Compound & Space group & System & Functional & Remark & Result & observed \\
\hline
cesium gallium sulfide CsGaS₃ & No. 14 & Gaᵢ (q = 0) center, 40-atom cell & evGW@r2SCAN & doubtful & calculated largest energy gap near the Fermi level 2.314 eV & CsGaS3 (P21/c): optical gap = 2.78 eV (at an unstated temperature, by diffuse reflectance spectroscopy, on a powder) \\
IGZO & No. 160 & Li_{In} center, 1 in 4 & DFT-HSE06 & doubtful & calculated largest energy gap near the Fermi level 1.903 eV & undoped InGaZnO4 (R-3m): band gap = 3.5 eV (single crystal) \\
cadmium cyanamide & No. 166 & - & r2SCAN+D3(BJ) & - & calculated largest energy gap near the Fermi level 2.827 eV; calculated highest occupied to lowest unoccupied eigenvalue gap 2.827 eV & - \\
calcium tungstate & No. 15 & Hf_{Ca} center, 1 in 4 & DFT-HSE06 & - & calculated largest energy gap near the Fermi level 2.938 eV; calculated highest occupied to lowest unoccupied eigenvalue gap 0.444 eV; net spin magnetic moment per cell 2 μB; largest atomic spin magnetic moment 0.794 μB & - \\
B1 sodium hydride & - & Va_{H} (q = 0) center, 54-atom cell & DFT (LDA) & - & calculated largest energy gap near the Fermi level 2.315 eV; calculated highest occupied to lowest unoccupied eigenvalue gap 0.673 eV & - \\
francium molybdenum silver bromide Fr₂MoAgBr₆ & No. 225 & - & revM11 & - & calculated largest energy gap near the Fermi level 7.682 eV; calculated highest occupied to lowest unoccupied eigenvalue gap 7.682 eV; largest atomic spin magnetic moment 2.662 μB & - \\
actinium oxide & No. 164 & S_{O} center (6-fold site), 1 in 27 & MS1 & - & calculated largest energy gap near the Fermi level 3.931 eV; calculated highest occupied to lowest unoccupied eigenvalue gap 3.931 eV & - \\
Pt₃S₅Se & - & Sb_{Pt} center (next to 6 S) in a sheet, 1 in 9 & HISS & - & calculated largest energy gap near the Fermi level 2.034 eV; calculated highest occupied to lowest unoccupied eigenvalue gap 0.715 eV; net spin magnetic moment per cell 1 μB; largest atomic spin magnetic moment 0.122 μB & - \\
vanadium(II) bromide & No. 164 & Va_{Br} (q = 0) center, 27-atom cell & HSE06+D3(BJ) & not the ground state & calculated largest energy gap near the Fermi level 2.150 eV; calculated highest occupied to lowest unoccupied eigenvalue gap 2.150 eV; net spin magnetic moment per cell 28 μB; largest atomic spin magnetic moment 2.833 μB & - \\
potassium sodium thallium iodide K₂NaTlI₄ & No. 10 & - & DD-RSH-CAM & - & calculated largest energy gap near the Fermi level 5.207 eV; calculated highest occupied to lowest unoccupied eigenvalue gap 5.207 eV & - \\
zinc metasilicate ilmenite & - & Cr_{Si} center, 1 in 8 & HSE12s & doubtful & calculated largest energy gap near the Fermi level 2.987 eV & - \\
zinc sulfide & No. 156 & - & DFT-r2SCAN & - & calculated largest energy gap near the Fermi level 2.738 eV; calculated highest occupied to lowest unoccupied eigenvalue gap 2.738 eV & ZnS (phase not stated): band gap = 3.8 eV (n-type) \\
GeS2 & P42/nmc & - & HISS & - & calculated largest energy gap near the Fermi level 2.519 eV; calculated highest occupied to lowest unoccupied eigenvalue gap 2.519 eV & GeS2 (phase not stated): band gap = 3.4 eV \\
CaSnO3 & R-3 & Re substituting for Sn, 1 in 8 & DFT-r2SCAN & - & calculated largest energy gap near the Fermi level 2.158 eV; calculated highest occupied to lowest unoccupied eigenvalue gap 1.315 eV & undoped CaSnO3 (R-3): band gap = 4.4 eV (powder, optical absorption) \\
tellurium tetraiodide & No. 2 & - & DD-RSH-CAM & - & calculated largest energy gap near the Fermi level 1.895 eV; calculated highest occupied to lowest unoccupied eigenvalue gap 1.895 eV & - \\
Cd₃STe₂ & No. 1 & As_{Te} center (site 1 of 4), 1 in 8 & DFT-HSE06 & doubtful: the k-mesh, or the interpolation on it, may be too coarse & calculated largest energy gap near the Fermi level 0.829 eV & - \\